Calculated properties

When WSeTe (R3m) is calculated with PBE+D3(BJ), the theoretical density is 9.845 g cm⁻³, the avg. NN distance r$_{NN}$ is 2.601 Å, the lattice constant a is 3.389 Å, the lattice parameter c is 19.86 Å and the ⟨d⟩ from the W site to its 6 NNs is 2.629 Å.

We ran PBEsol on cubic PbTiO3 (Pm-3m) and found that its theoretical density is 8.346 g cm⁻³, its avg. NN distance r$_{NN}$ is 2.123 Å, its lattice constant a is 3.921 Å and its ⟨d⟩ from the Pb site to its 12 NNs is 2.773 Å. In experiments on it, a = 3.97 Å (cubic). In experiments on PbTiO3 (P4mm), the density is 7.9 g/cm³ (single crystal).

When ZnS (P6222) is calculated with rev-vdW-DF2, the theoretical density is 4.516 g cm⁻³, the lattice constant a is 3.778 Å, the lattice parameter c is 8.698 Å and the ⟨d⟩ from the Zn site to its 2 NNs is 2.381 Å. Experiment gives ZnS (phase not stated) a density of 4 g/cm³ (powder, typical pigment grade).

We ran r²SCAN on SrI2 (Fm-3m) (+3% biaxial strain in the (001) plane) and found that its theoretical density is 4.146 g cm⁻³, its avg. NN distance r$_{NN}$ is 3.542 Å, its smallest first-neighbour distance of iodine is 3.542 Å, its longest I–X distance (X = first-shell neighbor) is 3.542 Å and its strain perpendicular to the (001) plane is -0.928 %. Experimentally, unstrained SrI2 (Pbca) has a density of 4.55 g/cm³.

When Be$_3$CdO$_4$ (Pm, monoclinic) is calculated with PBEsol, the theoretical density is 4.459 g cm⁻³, the avg. NN distance r$_{NN}$ is 1.660 Å, the lattice constant a is 4.562 Å, the b is 2.819 Å, the lattice parameter c is 5.893 Å and the conventional-cell β is 91.06 °.

When Ta$_6$ZrSiC$_4$ (P-6m2, hexagonal) is calculated with PBE, the theoretical density is 12.58 g cm⁻³, the avg. NN distance r$_{NN}$ is 2.321 Å, the lattice constant a is 3.143 Å, the lattice parameter c is 19.33 Å and the ⟨d⟩ from the Zr site to its 12 NNs is 3.156 Å.

We ran PBEsol on cubic perovskite SrZrO$_3$ and found that its theoretical density is 5.333 g cm⁻³, its avg. NN distance r$_{NN}$ is 2.238 Å, its lattice constant a is 4.134 Å and its ⟨d⟩ from the Zr site to its 6 NNs is 2.067 Å. Experimentally, SrZrO3 (Pm-3m) has a density of 5.48 g/cm³ (cubic, theoretical density) and a = 4.154 Å (cubic perovskite).

We ran PBEsol on LuTaO$_4$ (I4$_1$/amd, tetragonal) and found that its theoretical density is 8.448 g cm⁻³, its avg. NN distance r$_{NN}$ is 1.905 Å, its lattice constant a is 7.093 Å, its lattice parameter c is 6.563 Å and its ⟨d⟩ from the Ta site to its 4 NNs is 1.848 Å. When LuTaO4 (phase not stated) is measured, the density is 9.75 g/cm³.

When Sn$_2$BiTaO$_6$ (Fm-3m, cubic) is calculated with LDA, the theoretical density is 8.119 g cm⁻³, the avg. NN distance r$_{NN}$ is 2.182 Å, the lattice constant a is 8.396 Å and the ⟨d⟩ from the Sn site to its 12 NNs is 2.972 Å.

When ScAg$_2$ (I4/mmm, tetragonal) is calculated with PBE, the theoretical density is 7.589 g cm⁻³, the avg. NN distance r$_{NN}$ is 2.929 Å, the lattice constant a is 3.567 Å, the lattice parameter c is 8.966 Å and the ⟨d⟩ from the Ag site to its 10 NNs is 2.944 Å. Experimentally, it has a = 3.519, c = 8.992 Å (MoSi2 type).

When MgAl$_2$ZrO$_6$ (P4/mmm, tetragonal) is calculated with r²SCAN, the theoretical density is 4.647 g cm⁻³, the avg. NN distance r$_{NN}$ is 1.951 Å, the lattice constant a is 3.601 Å, the lattice parameter c is 7.318 Å and the ⟨d⟩ from the Mg site to its 12 NNs is 2.650 Å.

We ran PBE on Al$_3$As$_2$Sb (P3m1, trigonal) and found that its theoretical density is 3.796 g cm⁻³, its avg. NN distance r$_{NN}$ is 2.515 Å, its lattice constant a is 4.171 Å, its lattice parameter c is 10.23 Å and its ⟨d⟩ from the Al site to its 4 NNs is 2.558 Å.

When L12 ScGa$_3$ is calculated with PBE, the theoretical density is 6.009 g cm⁻³, the avg. NN distance r$_{NN}$ is 2.917 Å, the lattice constant a is 4.126 Å and the ⟨d⟩ from the Sc site to its 12 NNs is 2.917 Å. As measured, it has a = 4.092 Å (cubic AuCu3-type, powder X-ray diffraction).

We ran PBE on TiNbCo$_4$ (F-43m, cubic) and found that its theoretical density is 8.397 g cm⁻³, its avg. NN distance r$_{NN}$ is 2.489 Å, its lattice constant a is 6.678 Å and its ⟨d⟩ from the Nb site to its 16 NNs is 2.800 Å.

We ran PBE on ScSbTe$_3$ (Cc, monoclinic) and found that its theoretical density is 5.239 g cm⁻³, its avg. NN distance r$_{NN}$ is 2.917 Å, its lattice constant a is 14.26 Å, its b is 7.171 Å, its lattice parameter c is 7.672 Å and its conventional-cell β is 117.4 °.

When MgZnSe2 (P3m1) is calculated with LDA, the theoretical density is 4.369 g cm⁻³, the avg. NN distance r$_{NN}$ is 2.454 Å, the lattice constant a is 4.040 Å, the lattice parameter c is 26.64 Å and the ⟨d⟩ from the Se site to its 4 NNs is 2.482 Å.

When Sb$_4$Ga$_3$BN$_8$ (Pm, monoclinic) is calculated with PBE, the theoretical density is 5.503 g cm⁻³, the avg. NN distance r$_{NN}$ is 1.901 Å, the lattice constant a is 5.498 Å, the b is 3.196 Å, the lattice parameter c is 14.18 Å and the conventional-cell β is 97.26 °.

We ran PBE on WN (P6$_3$mc, hexagonal) and found that its theoretical density is 13.80 g cm⁻³, its avg. NN distance r$_{NN}$ is 2.006 Å, its lattice constant a is 2.915 Å, its lattice parameter c is 6.471 Å and its minimum nearest-neighbour distance for W is 2.006 Å. Experimentally, WN (hexagonal, P-6m2) has a density of 15940 kg/m³.

When TiMoNb2Co8 (P3m1) is calculated with PBEsol, the theoretical density is 9.303 g cm⁻³, the avg. NN distance r$_{NN}$ is 2.437 Å, the lattice constant a is 4.666 Å, the lattice parameter c is 7.584 Å and the ⟨d⟩ from the Mo site to its 16 NNs is 2.745 Å.

When Cd$_2$HgZnS$_4$ (P3m1, trigonal) is calculated with r²SCAN, the theoretical density is 5.332 g cm⁻³, the avg. NN distance r$_{NN}$ is 2.470 Å, the lattice constant a is 4.068 Å, the lattice parameter c is 13.45 Å and the ⟨d⟩ from the S site to its 4 NNs is 2.504 Å.

When Ba2Ag2PSb (P-6m2) is calculated with PBEsol, the theoretical density is 6.401 g cm⁻³, the avg. NN distance r$_{NN}$ is 2.923 Å, the lattice constant a is 4.635 Å and the ⟨d⟩ from the Sb site to its 3 NNs is 2.676 Å.

We ran PBEsol on PbSrHfNbO$_6$ (F-43m, cubic) ((001) plane strained biaxially by -1%) and found that its theoretical density is 8.306 g cm⁻³, its avg. NN distance r$_{NN}$ is 2.169 Å, its smallest first-neighbour distance of hafnium is 2.039 Å, its longest Hf–X distance (X = first-shell neighbor) is 2.071 Å and its strain perpendicular to the (001) plane is 0.549 %.

When HfPdSe$_2$Te$_2$ (Pm, monoclinic) is calculated with PBE+D3(BJ), the theoretical density is 8.067 g cm⁻³, the avg. NN distance r$_{NN}$ is 2.631 Å, the lattice constant a is 5.960 Å, the b is 3.841 Å, the lattice parameter c is 6.278 Å and the conventional-cell β is 90.65 °.

We ran r²SCAN on ZnHgS$_2$ (R3m, rhombohedral) and found that its theoretical density is 6.050 g cm⁻³, its avg. NN distance r$_{NN}$ is 2.387 Å, its lattice constant a is 3.977 Å, its lattice parameter c is 19.85 Å and its ⟨d⟩ from the Zn site to its 4 NNs is 2.377 Å.